First-principles data

Mn1 Ni1 O6 Ti2 (R3, rhombohedral), Ga substituting for Ti (site 1 of 2), sublattice concentration 1/8; GGA-PBEsol (remark: not the ground state); calculated largest spacing between adjacent energy levels near the Fermi level 0.501 eV; calculated energy gap between occupied and unoccupied states 0.000 eV
In2GaAl3N6 (Cm), neutral Ga-on-Al antisite (site 3 of 3), 36-atom cell; GGA-PBE; calculated largest spacing between adjacent energy levels near the Fermi level 1.464 eV; calculated energy gap between occupied and unoccupied states 1.464 eV
Si$_{4}$C$_{3}$Ge (I$\bar{4}$2m, no. 121), B$_{\mathrm{C}}$ center (site 1 of 2), 1 in 12; rSCAN; calculated largest spacing between adjacent energy levels near the Fermi level 0.231 eV; calculated energy gap between occupied and unoccupied states 0.000 eV
gallium nitride (P6$_{3}$mc, no. 186), under +3.6% of biaxial strain in the (0001) plane; HSE06@PBE; calculated largest spacing between adjacent energy levels near the Fermi level 2.393 eV; calculated energy gap between occupied and unoccupied states 2.393 eV [experiment: unstrained GaN (2H, P63mc): band gap = 3.5 eV (2 K, gap at Gamma)]
bridgmanite (magnesium metasilicate), V$_{\mathrm{O}}$ (q = 0) center (3-fold site), 40-atom cell; GGA-PBEsol; calculated largest spacing between adjacent energy levels near the Fermi level 2.802 eV; calculated energy gap between occupied and unoccupied states 2.802 eV [experiment: undoped MgSiO3 (enstatite, Pbca): band gap = 8.8 eV (300 K, normal-incidence specular reflectance)]
HfSnGe$_{2}$O$_{8}$ (Cmm2, no. 35), V$_{\mathrm{O}}$ (q = 0) center (site 4 of 4), 24-atom cell; HSE06@PBE; calculated largest spacing between adjacent energy levels near the Fermi level 2.276 eV; calculated energy gap between occupied and unoccupied states 2.276 eV
AgCdVO$_{4}$ (Pnma, no. 62), Cu$_{\mathrm{Ag}}$ center, 1 in 4; PBE0; calculated largest spacing between adjacent energy levels near the Fermi level 3.166 eV; calculated energy gap between occupied and unoccupied states 3.166 eV
ordered Ge$_{0.25}$Si$_{0.75}$O$_{2}$ (C2, no. 5); GGA-PBEsol; calculated largest spacing between adjacent energy levels near the Fermi level 4.762 eV; calculated energy gap between occupied and unoccupied states 4.762 eV
SrBi$_{2}$O$_{6}$ (P$\bar{3}$1m, no. 162), Cl$_{\mathrm{O}}$ center, 1 in 18; r²SCAN; calculated largest spacing between adjacent energy levels near the Fermi level 1.319 eV; calculated energy gap between occupied and unoccupied states 0.000 eV [experiment: undoped SrBi2O6 (P-31m): optical gap = 2.0 eV (diffuse reflectance)]
ordered WS$_{1.5}$Se$_{0.5}$ (P$\bar{3}$m1, no. 164), V$_{\mathrm{Se}}$ (q = 0) center, 36-atom cell; PBE0@PBE; calculated largest spacing between adjacent energy levels near the Fermi level 1.538 eV; calculated energy gap between occupied and unoccupied states 1.538 eV
ordered LiTa$_{0.5}$Nb$_{0.5}$S$_{3}$ (R3, no. 146); HSEsol; calculated largest spacing between adjacent energy levels near the Fermi level 1.663 eV; calculated energy gap between occupied and unoccupied states 1.663 eV
ZrPtS$_{2}$Se$_{2}$, I$_{\mathrm{S}}$ center (next to 1 Pt and 2 Zr) in a sheet, 8.33% I; HSEsol; calculated largest spacing between adjacent energy levels near the Fermi level 0.826 eV; calculated energy gap between occupied and unoccupied states 0.826 eV; net spin magnetisation per cell 1 μB; max. atomic spin moment m$_{s}$ 0.267 μB
ordered Hf$_{0.5}$Zr$_{0.25}$Ti$_{0.25}$O$_{2}$ (I$\bar{4}$, no. 82), Ti$_{\mathrm{i}}$ (q = 0) center, 24-atom cell; HSE; calculated largest spacing between adjacent energy levels near the Fermi level 3.049 eV; calculated energy gap between occupied and unoccupied states 0.863 eV
Zn2SSe (P3m1); HSEsol; calculated largest spacing between adjacent energy levels near the Fermi level 2.576 eV; calculated energy gap between occupied and unoccupied states 2.576 eV
In2Al2Se3Te3, sheet; HSEsol; calculated largest spacing between adjacent energy levels near the Fermi level 0.717 eV; calculated energy gap between occupied and unoccupied states 0.717 eV
BiSbSe$_{2}$Te, V$_{\mathrm{Se}}$ (q = 0) center (next to 1 Bi and 2 Sb) in a sheet, 20-atom cell; HSE06@PBE; calculated largest spacing between adjacent energy levels near the Fermi level 0.730 eV; calculated energy gap between occupied and unoccupied states 0.528 eV
lithium hydroxide (P4/nmm, no. 129), Pb$_{\mathrm{Li}}$ center, under -1% of biaxial strain in the (001) plane, 1 in 8; GGA-PBE; calculated largest spacing between adjacent energy levels near the Fermi level 0.859 eV; calculated energy gap between occupied and unoccupied states 0.046 eV
thallium tetrafluoroaluminate (P4/mmm, no. 123); GGA-PBEsol; calculated largest spacing between adjacent energy levels near the Fermi level 4.156 eV; calculated energy gap between occupied and unoccupied states 4.156 eV
ordered Mg$_{0.375}$Zn$_{0.625}$O (Pm, no. 6), Mg$_{\mathrm{Zn}}$ (q = 0) center (site 2 of 5), 32-atom cell; HSE06@PBE; calculated largest spacing between adjacent energy levels near the Fermi level 3.433 eV; calculated energy gap between occupied and unoccupied states 3.433 eV
MgSiAs$_{2}$O$_{8}$ (Amm2, no. 38); HSE06@PBE; calculated largest spacing between adjacent energy levels near the Fermi level 4.158 eV; calculated energy gap between occupied and unoccupied states 4.158 eV
tarbuttite (HZn$_{2}$PO$_{5}$); GGA-PBEsol; calculated largest spacing between adjacent energy levels near the Fermi level 3.356 eV; calculated energy gap between occupied and unoccupied states 3.356 eV
ordered Ga$_{0.75}$Al$_{0.25}$N (P3m1, no. 156), Ge$_{\mathrm{Al}}$ center, 1 in 4; GGA-PBE; calculated largest spacing between adjacent energy levels near the Fermi level 1.963 eV; calculated energy gap between occupied and unoccupied states 0.000 eV [experiment: Ga0.75Al0.25N (alloy, P63mc): band gap = 3.95 eV (film, 106 nm, 300 K, spectroscopic ellipsometry)]
B-tantalum pentoxide, N$_{\mathrm{O}}$ center (site 1 of 3), 10% N; r²SCAN; calculated largest spacing between adjacent energy levels near the Fermi level 1.725 eV; calculated energy gap between occupied and unoccupied states 0.647 eV [experiment: undoped Ta2O5 (phase not stated): band gap = 4.0 eV]
Ge2SSe, neutral S vacancy in a sheet, 32-atom cell; r²SCAN; calculated largest spacing between adjacent energy levels near the Fermi level 0.748 eV; calculated energy gap between occupied and unoccupied states 0.748 eV
hexagonal InGaO$_{3}$, V$_{\mathrm{Ga}}$ (q = 0) center, 30-atom cell; PBE+D3(BJ); calculated largest spacing between adjacent energy levels near the Fermi level 1.432 eV; calculated energy gap between occupied and unoccupied states 0.000 eV [experiment: undoped InGaO3 (β-Ga2O3 type, C2/m): band gap = 3.3 eV (approximate)]
6H-silicon carbide (P6$_{3}$mc, no. 186), P$_{\mathrm{Si}}$ center (site 3 of 3), 1 in 24; GGA-PBEsol; calculated largest spacing between adjacent energy levels near the Fermi level 1.630 eV; calculated energy gap between occupied and unoccupied states 0.000 eV [experiment: undoped SiC (6H, P63mc): band gap = 3.0 eV (UV-Vis-NIR transmission)]
ordered Hf$_{0.5}$Zr$_{0.5}$SiO$_{4}$ (I$\bar{4}$m2, no. 119); r²SCAN; calculated largest spacing between adjacent energy levels near the Fermi level 5.299 eV; calculated energy gap between occupied and unoccupied states 5.299 eV
GaAlO$_{3}$ (R32, no. 155), N$_{\mathrm{O}}$ center (site 2 of 2), 4.17% N; HSE06@PBE (remark: doubtful); calculated largest spacing between adjacent energy levels near the Fermi level 2.552 eV [experiment: GaAlO3 (alloy, R-3c): band gap = 6.45 eV (film, XPS energy-loss onset)]
Cs$_{6}$ZnSnS$_{6}$ (Cm, no. 8), P$_{\mathrm{S}}$ center (site 2 of 4), 1 in 12; GGA-PBEsol; calculated largest spacing between adjacent energy levels near the Fermi level 1.533 eV; calculated energy gap between occupied and unoccupied states 0.102 eV
LiH2OBr (Cmcm), Se substituting for Br, 1 in 8; PW91; calculated largest spacing between adjacent energy levels near the Fermi level 3.646 eV; calculated energy gap between occupied and unoccupied states 0.000 eV
ordered Ge$_{1.5}$Si$_{1.5}$N$_{4}$ (Pm, no. 6), V$_{\mathrm{Ge}}$ (q = 0) center (site 1 of 3), 28-atom cell; GGA-PBE; calculated largest spacing between adjacent energy levels near the Fermi level 2.502 eV; calculated energy gap between occupied and unoccupied states 0.000 eV
CsBe$_{2}$BO$_{3}$F$_{2}$ (R32, no. 155); HSE06@PBE; calculated largest spacing between adjacent energy levels near the Fermi level 7.663 eV; calculated energy gap between occupied and unoccupied states 7.663 eV [experiment: optical gap = 8.23 eV (UV absorption edge)]